First-principles data

CdZn3Se2Te2 (space group Pm); Stillinger-Weber (force field); lowest Γ-point phonon frequency excluding acoustic modes (imaginary reported as negative) 63.29 cm-1
Mo<sub>2</sub>NbZr (space group P2/m, no. 10); DFT (PBEsol); atomic volume 17 Å3/atom
MoTi<sub>2</sub>HfSi<sub>4</sub> (space group Pmm2, no. 25); DFT (PBE); atomic volume 16 Å3/atom
TaB<sub>2</sub> (space group P6<sub>3</sub>/mmc, no. 194); DFT (PBEsol); atomic volume 10 Å3/atom; vs observed: TaB2 (P6/mmm): volume = 8.98 Å³/atom (diffraction)
Fe<sub>7</sub>Sr<sub>2</sub>F<sub>18</sub> (space group P-1, no. 2); PBE+U; formation energy -2.9 eV per atom
ZnCuO<sub>2</sub> (space group P3m1, no. 156); revPBE; electronic density of states at the Fermi level N(E<sub>F</sub>) 0.712 states/eV per atom; average Fermi velocity 2.082 10⁵ m/s; Voigt–Reuss–Hill shear modulus 25.44 GPa; Hill-averaged Young's modulus 71.42 GPa; elastic tensor component C<sub>11</sub> 164.2 GPa; elastic tensor component C<sub>12</sub> 111.0 GPa
Mn<sub>2</sub>Pt<sub>7</sub>Co<sub>3</sub>Fe<sub>2</sub> (space group P4mm, no. 99); DFT (PBEsol); formation energy -0.1 eV per atom
NbGaRb<sub>4</sub>F<sub>12</sub> (space group P-3m1, no. 164); DFT (PBEsol); one-third of the trace of the high-frequency dielectric tensor 2.157
MnSbS<sub>3</sub> (space group R-3, no. 148); r2SCAN+rVV10; electron band mass 1.00 mₑ
ScN (space group Fm-3m); DFT-LDA; electronic DOS in a window of about ±0.2 eV centered on the Fermi energy 0.034 states/eV per atom; Voigt–Reuss–Hill shear modulus 178.0 GPa; Hill-averaged Young's modulus 424.5 GPa; elastic tensor component C<sub>11</sub> 469.5 GPa; elastic tensor component C<sub>12</sub> 110.1 GPa; elastic tensor component C<sub>44</sub> 176.9 GPa
MgTe (space group F-43m); DFT (PBE); atomic volume 34 Å3/atom; vs observed: MgTe (P63mc): volume = 32.42 Å³/atom (diffraction)
wurtzite CdTe (space group P63mc); rVV10; electron band mass 0.04 mₑ; vs observed: CdTe (F-43m): electron mass = 0.1 m_e (298 K)
TiCa<sub>2</sub>SiO<sub>6</sub> (space group Fm-3m, no. 225), +4.5% biaxial strain in the (001) plane; DFT (PBEsol); electron band mass 1.08 mₑ
orthorhombic MgGeN2 (space group Pna21), -2.25% biaxial strain in the (001) plane; TPSS; computed minimum direct energy gap 2.774 eV; vs observed: MgGeN2 (Pna21): band gap = 4.28 eV (film, optical transmittance)
TiZrGe<sub>2</sub>Si<sub>2</sub> (space group C2, no. 5), +3% biaxial strain in the (001) plane, other dimensions held; DFT (PBEsol); electronic DOS in a window of about ±0.2 eV centered on the Fermi energy 0.358 states/eV per atom; energy difference ΔE with respect to the unstrained lattice 24.40 meV/atom; mean in-plane stress (negative in compression) 7.721 GPa
Ti<sub>5</sub>Ge<sub>3</sub> (space group P6<sub>3</sub>/mcm, no. 193), -2% biaxial strain in the (0001) plane; MACE-MPA-0 (machine-learned potential); atomic volume 16 Å3/atom; vs observed: unstrained Ti5Ge3 (P63/mcm): volume = 16.06 Å³/atom (diffraction)
AlGa<sub>5</sub>N<sub>6</sub> (space group P3m1, no. 156); DFT (PBE); lowest Γ-point phonon frequency excluding acoustic modes (imaginary reported as negative) 77.65 cm-1; one-third of the trace of the high-frequency dielectric tensor 5.721; direction-averaged n(0) 2.392
Zn<sub>3</sub>MgO<sub>4</sub> (space group P3m1, no. 156), +1.6% biaxial strain in the (0001) plane; r2SCAN meta-GGA; perpendicular strain ε<sub>⊥</sub> along the (0001) normal -1.843 %
orthorhombic tridymite (SiO2) (space group C2221), +1.6% uniaxial strain along [100]; BKS (force field) (remark: without LO-TO splitting); highest-frequency Γ mode without LO–TO splitting 1270 cm-1; vs observed: unstrained SiO2 (P42/mnm): highest zone-centre phonon = 966.2 cm⁻¹ (Raman)
MnK<sub>2</sub>PI (space group Ima2, no. 46), spins ferromagnetic; HSE06 hybrid DFT; magnetization M 1.0 Bohr magnetons per atom
Ta3W3N4 (space group P4mm), -0.5% uniaxial strain along [110]; SCAN; electronic DOS in a window of about ±0.2 eV centered on the Fermi energy 0.263 states/eV per atom
GeSi<sub>2</sub>N<sub>4</sub> (space group P2<sub>1</sub>/m, no. 11), +0.8% uniaxial strain along [001]; DFT (PBE); electron band mass 0.43 mₑ
Ru<sub>3</sub>Ge (space group Pm-3m, no. 221); DFT (PBEsol); lowest Γ-point phonon frequency excluding acoustic modes (imaginary reported as negative) -86.45 cm-1
AlGaInN<sub>3</sub> (space group P3m1, no. 156); DFT (PBEsol); electron band mass 0.13 mₑ